First-principles data

cubic YNi4Cu [F-43m] was studied in DFT-LDA, where its formation energy equals -0.29 eV per atom.

hexagonal Ba4Nb2O9 [P63/m] was studied in r2SCAN meta-GGA (remark: without LO-TO splitting), where its highest zone-center phonon equals 793 cm⁻¹.

Within B1WC, tetragonal NaLiSrSiO4 [I-4] (-1% biaxial strain in the (001) plane) is found to have a theoretical band gap of 6.19 eV.

Within r²SCAN+SOC, CaSr4 [R-3m] (on the lattice of BaSr4) is found to have a density of states within about 0.2 eV of the Fermi level of 1.596 states/eV per atom.

Experimentally, unstrained BaTiO3 (R3m) has a volume of 12.83 Å³/atom (diffraction). rhombohedral BaTiO3 [R3m] (+2.25% uniaxial strain along [11-20]) was studied in rigid-ion Morse (force field) (remark: doubtful), where its volume equals 13.0 Å³ per atom.

LiAu2Sn [Fm-3m] was studied in HSE06 hybrid DFT, where its density of states within about 0.2 eV of the Fermi level equals 0.221 states/eV per atom.

Within EV93, monoclinic Cu2HgGeTe3Se [Cm] is found to have a density of states within about 0.4 eV of the Fermi level of 0.130 states/eV per atom.

tetragonal PtNiAl2 [I-4m2] was studied in MS-PBEl, where its density of states within about 0.2 eV of the Fermi level equals 0.236 states/eV per atom and its mean Fermi velocity equals 7.819 10⁵ m/s.